Computed values

trigonal PbSr₅Se₆ (P3̄1m) | GAM (remark: without LO-TO splitting) | highest-frequency Γ mode without LO–TO splitting: 163 1/cm
brannerite-type zinc metavanadate | PBEsol (remark: without LO-TO splitting) | highest-frequency Γ mode without LO–TO splitting: 913 1/cm; vs experimental value: highest zone-centre phonon 914 cm⁻¹ (powder, Raman)
tetragonal ordered In₀.₄Ga₀.₂Al₀.₄Sb (I4̄m2) | PBEsol (remark: without LO-TO splitting) | highest-frequency Γ mode without LO–TO splitting: 317 1/cm
CoAgAu5 (R3m) | EAM (force field) (remark: without LO-TO splitting) | highest-frequency Γ mode without LO–TO splitting: 215 1/cm
rhombohedral B₃Al₅Sb₇As (R3m) | PET-MAD-S 1.6+D3(BJ) (machine-learned potential) (remark: without LO-TO splitting) | highest-frequency Γ mode without LO–TO splitting: 552 1/cm
CoPt4 (I4/mmm) | EAM (force field) (remark: without LO-TO splitting) | highest-frequency Γ mode without LO–TO splitting: 234 1/cm
B1 indium(III) phosphide | LDA (remark: without LO-TO splitting) | highest-frequency Γ mode without LO–TO splitting: 176 1/cm; vs experimental value: InP (zinc blende (B3), F-43m): highest zone-centre phonon 306.9 cm⁻¹ (confocal micro-Raman)
triclinic C₁₂H₄I₄O₂S₄ (P1̄), external pressure of 2 GPa | r2SCAN+rVV10 (remark: without LO-TO splitting) | highest-frequency Γ mode without LO–TO splitting: 3232 1/cm
tetragonal MgSc₂Se₄ (magnesium scandium selenide) (P4̄2m) | PBEsol (remark: without LO-TO splitting) | highest-frequency Γ mode without LO–TO splitting: 296 1/cm
cubic ZrB₁₂ (zirconium dodecaboride) (Fm3̄m), biaxial ε∥ = -1.2%, (111) plane | r2SCAN (remark: without LO-TO splitting) | highest-frequency Γ mode without LO–TO splitting: 1137 1/cm; vs experimental value: unstrained ZrB12 (Fm-3m): highest zone-centre phonon 1090 cm⁻¹ (single crystal, polarised Raman scattering)
Co3As (Pm-3n) | r2SCAN (remark: without LO-TO splitting) | highest-frequency Γ mode without LO–TO splitting: 301 1/cm
tetragonal PdIrRu₄Ge₂ (P4̄m2) | SevenNet-l3i5 (machine-learned potential) (remark: without LO-TO splitting) | highest-frequency Γ mode without LO–TO splitting: 203 1/cm
orthorhombic Cl (chlorine) (Cmce) | r2SCAN+D3(BJ) (remark: without LO-TO splitting) | highest-frequency Γ mode without LO–TO splitting: 504 1/cm; vs experimental value: highest zone-centre phonon 540 cm⁻¹ (15 K, Raman spectroscopy)
hexagonal Lu₃O (P6₃/mcm) | PBEsol (remark: without LO-TO splitting) | highest-frequency Γ mode without LO–TO splitting: 470 1/cm
monoclinic SnBa₂O₂Te₂ (P2₁/m) | SevenNet-0 (machine-learned potential) (remark: without LO-TO splitting) | highest-frequency Γ mode without LO–TO splitting: 527 1/cm
trigonal ordered CaZnS₁.₅Se₀.₅ (P3m1) | PBEsol (remark: without LO-TO splitting) | highest-frequency Γ mode without LO–TO splitting: 359 1/cm
rhombohedral GaCu₂AuSc₄ (R3̄m) | MACE-MPA-0 (machine-learned potential) (remark: without LO-TO splitting) | highest-frequency Γ mode without LO–TO splitting: 184 1/cm
BeCd3SeTe3 (Amm2) | PET-MAD-S 1.6 (machine-learned potential) (remark: without LO-TO splitting) | highest-frequency Γ mode without LO–TO splitting: 426 1/cm
tetragonal InPdMg₅ (P4/mmm) | MACE-MPA-0 (machine-learned potential) (remark: without LO-TO splitting) | highest-frequency Γ mode without LO–TO splitting: 247 1/cm
orthorhombic AlTiSe₃ (Pnma) | SevenNet-0 (machine-learned potential) (remark: without LO-TO splitting) | highest-frequency Γ mode without LO–TO splitting: 363 1/cm
trigonal Co₃Pt₂ (P3̄m1) | PBEsol (remark: without LO-TO splitting) | highest-frequency Γ mode without LO–TO splitting: 261 1/cm
tetragonal Au₂PtIn₃ (P4/mmm) | PET-OMAD-S (machine-learned potential) (remark: without LO-TO splitting) | highest-frequency Γ mode without LO–TO splitting: 179 1/cm
tetragonal In₂Ca₃O₆ (I4/mmm) | PBEsol (remark: without LO-TO splitting) | highest-frequency Γ mode without LO–TO splitting: 679 1/cm
rhombohedral COSe (R3m), biaxial ε∥ = +3%, (101̄0) plane | r2SCAN+D3(BJ) (remark: without LO-TO splitting) | highest-frequency Γ mode without LO–TO splitting: 2013 1/cm
tetragonal Sn₂IrNiSr (P4/nmm) | PET-OMat-S (machine-learned potential) (remark: without LO-TO splitting) | highest-frequency Γ mode without LO–TO splitting: 196 1/cm
tetragonal ordered In₀.₂Ga₀.₄Al₀.₄P (I4̄m2) | GFN1-xTB (tight binding) (remark: without LO-TO splitting) | highest-frequency Γ mode without LO–TO splitting: 397 1/cm
Mg6TiO8 (Fm-3m), +1% uniaxial strain along [001] | rigid-ion Morse (force field) (remark: without LO-TO splitting) | highest-frequency Γ mode without LO–TO splitting: 778 1/cm
C16H30Si2 (P-1), at 0.5 GPa | HSE06+D3(BJ) (remark: without LO-TO splitting) | highest-frequency Γ mode without LO–TO splitting: 3162 1/cm
tetragonal CoRu₃TaTi₃ (P4mm) | PBEsol (remark: without LO-TO splitting) | highest-frequency Γ mode without LO–TO splitting: 355 1/cm
tetragonal InV₂FeN (P4/mmm) | PET-OMat-S (machine-learned potential) (remark: without LO-TO splitting) | highest-frequency Γ mode without LO–TO splitting: 586 1/cm
In4AlP3As2 (Imm2) | PET-OMAD-S (machine-learned potential) (remark: without LO-TO splitting) | highest-frequency Γ mode without LO–TO splitting: 401 1/cm
monoclinic LuLaCl₂Br₄ (C2) | SevenNet-l3i5+D3(BJ) (machine-learned potential) (remark: without LO-TO splitting) | highest-frequency Γ mode without LO–TO splitting: 232 1/cm